Simulation summary

At the r2SCAN level, Pb₄Sn₂S₂Te₃Se [Amm2, no. 38] shows a mean atomic volume of 31.5 A^3/atom.
According to SevenNet-l3i5 (machine-learned potential), a neutral As vacancy (next to 3 Al and 1 In) in InAl2As3 [Cmc21] (36-atom cell, from the pure elements) has an E_form of 3.02 eV.
According to PBEsol, neutral interstitial argon in BaHf₄S₈ [R3̄m, no. 166] (26-atom cell) has an average DOS within approximately ±0.4 eV of the Fermi level of 0.306 states/eV per atom.
According to PBEsol, a thin (110)-oriented layer of WIr (about 8 Å thick ({100} on the underlying cubic axes), with Ni for the outermost Ir) has an average nearest-neighbour interatomic distance of 2.557 Å, a thickness d from the bottommost to the topmost atom of 5.449 Å and a separation between a replacement atom and the closest atom in the rest of the thin film of 2.547 Å.
According to PET-OMat-S (machine-learned potential), the (110) surface of Ta2MnFe [Fm-3m] (4.3 Å film) has an E_surf of 2.42 J/m2.
At the OFR2 level, S substituting for I in RbSr2O6I [R-3] (1 in 4) shows a computed maximum bandgap in the neighbourhood of the Fermi energy of 2.031 eV and a computed E_gap (HOMO-LUMO) of 0.222 eV.
According to MACE-MPA-0 (machine-learned potential), andalusite-type Al₂GeO₅ has an elastic-constant Debye temperature TD of 661.7 K.
According to r2SCAN-L, a neutral missing yttrium atom (next to 3 As, 1 Ge and 2 S) in Y₈GeAs₄S₃ [R3̄m, no. 166] (32-atom cell) has an average DOS within approximately ±0.4 eV of the Fermi level of 0.222 states/eV per atom.
According to HSEsol, the (112̄0) facet of AgAlSe₂ (silver aluminium diselenide) [P3m1, no. 156] (5.6 Å film) (remark: doubtful: the cells may differ in a second way, such as a distortion that only some of them made, so their differences needn't come from the stated change) has a computed band gap of 2.46 eV. In experiments on bulk AgAlSe2 (I-42d), the band gap is 2.5 eV.
At the HSE06 level, Sr₂IrPdO₆ [P1̄, no. 2] shows an average DOS within approximately ±0.4 eV of the Fermi level of 0.006 states/eV per atom and a largest local magnetic moment (spin contribution) of 1.340 Bohr magnetons.
According to PBEsol, Ca₄Pt₂Pd [R3̄m, no. 166] has a bulk modulus K of 58 GPa.
At the PET-OMat-S (machine-learned potential) level, PtTeSe₂S₂ [P1, no. 1] (remark: doubtful: it includes the strain energy of another functional's geometry) shows an E_mix (ref. PtTeSe₄ and PtTeS₄, both C2/m) of 8.138 meV atom⁻¹.
At the LDA level, neutral interstitial hydrogen in SrMg₅ [P6/mmm, no. 191] (72-atom cell, Mg-rich) (remark: doubtful: it includes the strain energy of another functional's geometry) shows an E_form of -0.42 eV.
At the B3LYP level, Y₂CuS₂Te₂O₁₄ [P1̄, no. 2] shows a largest local magnetic moment (spin contribution) of 0.719 Bohr magnetons.
According to HSE06, nitrogen incorporated on the oxygen sublattice (4-fold site) in NiCu₃O₆ [Cmmm, no. 65] (1 in 18) (remark: doubtful: the cell's symmetry or starting geometry may have kept it from a lower structure) has an average DOS within approximately ±0.4 eV of the Fermi level of 0.041 states/eV per atom, a near-EF spin polarization of -6.70 %, a total spin moment ms of the cell of 10 Bohr magnetons and a largest local magnetic moment (spin contribution) of 1.063 Bohr magnetons.
At the LDA level, manganese incorporated on the chromium sublattice in ScCrO₄ [I4₁/amd, no. 141] (1 in 6) shows an average DOS within approximately ±0.4 eV of the Fermi level of 0.409 states/eV per atom, a near-EF spin polarization of 74.07 %, a total spin moment ms of the cell of 6.604 Bohr magnetons and a largest local magnetic moment (spin contribution) of 1.626 Bohr magnetons.